Within PW91, an isolated sheet of Bi$_{2}$Br$_{3}$I$_{3}$ (in-plane uniaxial ε = +1.2%, ⊥ shortest lattice translation) is found to have a calculated min. direct gap of 2.735 eV.
Within GFN1-xTB (tight binding), wurtzite gallium phosphide (P6$_{3}$mc) is found to have a volume of 22.5 Å³/atom. In the lab, GaP (F-43m) shows a volume of 20.24 Å³/atom (diffraction).
stannite-type SnCdCu$_{2}$Te$_{4}$ (pressurized to 1.5 GPa) was studied in mBJ, where its calculated min. direct gap equals 0.425 eV.
Within PW91, NbScCa$_{2}$O$_{6}$ (P4/mmm) (remark: doubtful) is found to have a CBM effective mass of 0.41 m_e.
Within HSE03, WMoO6 (Amm2) is found to have a calculated min. direct gap of 1.724 eV.
Within PET-MAD-S 1.6 (machine-learned potential), ZrSi$_{7}$C$_{8}$ (P3m1) is found to have a formation energy from the elements of -0.24 eV per atom.
CdSnAsBi (R3m) was studied in PET-OMAD-S (machine-learned potential), where its single-crystal elastic constant C44 equals 5.98 GPa, its Poisson's ratio (Hill) equals 0.359, its polycrystalline longitudinal elastic wave velocity v$_{l}$ equals 2.857 km/s, its polycrystalline transverse sound velocity equals 1.341 km/s and its Θ$_{D}$ (elastic) equals 141.2 K.
Within DFT-PBE, SnHfCd$_{4}$O$_{8}$ (P2/m) (+1% (010) biaxial strain, out-of-plane dimension fixed) is found to have a CBM effective mass of 0.17 m_e.
B1 silicon carbide was studied in DFT-PBE, where its volume equals 8.3 Å³/atom. As measured, SiC (R3m) has a volume of 10.35 Å³/atom (diffraction).
Within DFT-PBE, Pt$_{2}$GeSi (Pmc2$_{1}$) ((001) biaxial strain, ε = -3%) is found to have a DOS within ~0.2 eV of E$_{F}$ of 0.269 states/eV per atom, a strain energy E$_{s}$ of 21.12 meV per atom and a mean in-plane stress σ$_{∥}$ (positive = tensile) of -6.758 GPa.
rock-salt PbSe (Fm-3m) was studied in DFT-r2SCAN, where its volume equals 29.2 Å³/atom. In the lab, PbSe (Fm-3m) shows a volume of 28.67 Å³/atom (298 K, diffraction).
Within DFT-PBE, Zn$_{2}$HgSeTe$_{2}$ (P3m1) is found to have a calculated energy band gap of 0.00 eV.
GaInSbAs (R3m) was studied in SevenNet-0 (machine-learned potential), where its lowest ω$_{opt}$(Γ) (< 0 if imaginary) equals 50.76 cm-1.
LiFeO$_{2}$ (lithium iron(III) oxide) (P6$_{3}$mc) ((0001) biaxial strain, ε = +1.5%) was studied in DFT-PBE (remark: not the ground state), where its spin polarization near the Fermi level equals 7.49 %, its max. atomic spin moment m$_{s}$ equals 3.914 μ_B, its strain energy E$_{s}$ equals 2.976 meV per atom and its mean in-plane stress σ$_{∥}$ (positive = tensile) equals 4.046 GPa. In experiments on unstrained LiFeO2 (tetragonal, I41/amd), the ordered moment is 4.5 μB (for Fe, 77 K).
Al (Fm-3m) (at 8 GPa) was studied in EAM (force field), where its volume equals 15.1 Å³/atom. In the lab, Al (Fm-3m) at ambient pressure shows a volume of 16.60 Å³/atom (diffraction).
PdCo$_{6}$ (P$\bar{3}$m1) was studied in MEAM (force field), where its volume equals 11.7 Å³/atom.
Within DFT-PBE, HgCdAsBr (R3m) (-3.6% [0001] uniaxial strain, lateral dimensions fixed) is found to have a calculated energy band gap of 0.00 eV.
CdBe2Ge2 (P4/nmm) was studied in WC, where its formation energy from the elements equals 0.24 eV per atom.
BiHF$_{2}$ (P4/mmm) was studied in DFT-PBE, where its formation energy from the elements equals -1.37 eV per atom.
Within PET-MAD-S 1.6 (machine-learned potential), FeSi-type RuGe is found to have a polycrystalline longitudinal elastic wave velocity v$_{l}$ of 4.898 km/s, a polycrystalline transverse sound velocity of 2.580 km/s and a Θ$_{D}$ (elastic) of 352.7 K.
M'-type yttrium tantalate ((001) biaxial strain, ε = +1.2%) was studied in PET-MAD-S 1.6 (machine-learned potential), where its strain energy E$_{s}$ equals 2.855 meV per atom and its mean in-plane stress σ$_{∥}$ (positive = tensile) equals 3.033 GPa.
KMgSb (P4/nmm) was studied in DFT-PBE, where its volume equals 32.6 Å³/atom. Experimentally, it has a volume of 31.65 Å³/atom (diffraction).
Li$_{2}$Si$_{2}$O$_{5}$ (lithium disilicate) (Ccc2) was studied in DFT-PBEsol, where its lattice parameter a equals 5.833 Å, its lattice constant b equals 14.69 Å, its c lattice constant equals 4.793 Å, its mass per unit volume equals 2.427 g cm⁻³ and its average nearest-neighbor distance equals 1.687 Å. Measurements on it find a = 5.82, b = 14.625, c = 4.781 Å (powder, transmission XRD in a capillary, on the paper's own axes) and a density of 2.454 g/cm³ (orthorhombic).
Within DFT-PBEsol, InSc$_{5}$N$_{6}$ (P2/m) is found to have a CBM effective mass of 0.25 m_e.
ZnHgCd$_{4}$S$_{6}$ (Cm) (pressurized to 2 GPa) was studied in DFT-PBE, where its longest Hg–neighbour distance in the first coordination sphere equals 2.556 Å and its relative volume change equals -3.308 %.
A sheet of TiSe2 was studied in PBE+SOC, where its work function equals 5.27 eV.
Cu2GePAs (P4mm) was studied in DFT-PBE (remark: doubtful), where its DOS within ~0.2 eV of E$_{F}$ equals 0.364 states/eV per atom.
YAlO$_{3}$ (yttrium orthoaluminate) (C2/m) was studied in MACE-MPA-0+D3(BJ) (machine-learned potential) (remark: without LO-TO splitting), where its ω$_{max}$(Γ) equals 749 cm-1.
Ni$_{2}$CoPtSi$_{4}$ (Pm) was studied in DFT-PBEsol, where its mass per unit volume equals 8.048 g cm⁻³, its average nearest-neighbor distance equals 2.284 Å, its lattice parameter a equals 5.179 Å, its lattice constant b equals 3.380 Å, its c lattice constant equals 5.702 Å and its β angle of the conventional unit cell equals 90.44 degrees.
Li$_{2}$ClF (P4/mmm) was studied in PET-MAD-S 1.6 (machine-learned potential), where its single-crystal elastic constant C44 equals 29.02 GPa, its Poisson's ratio (Hill) equals 0.222, its polycrystalline longitudinal elastic wave velocity v$_{l}$ equals 6.119 km/s, its polycrystalline transverse sound velocity equals 3.657 km/s and its Θ$_{D}$ (elastic) equals 514.1 K.
GaAlN2 (R3m) was studied in DFT-PBEsol, where its calculated energy band gap equals 2.91 eV.
An isolated sheet of Sc$_{2}$Se$_{2}$Te was studied in DFT-PBE, where its average nearest-neighbor distance equals 2.749 Å, its vertical distance between the top and bottom atoms equals 6.464 Å, its lattice parameter a equals 3.944 Å and its mean distance d$_{avg}$ of the 6 nearest atoms from the Sc site equals 2.796 Å.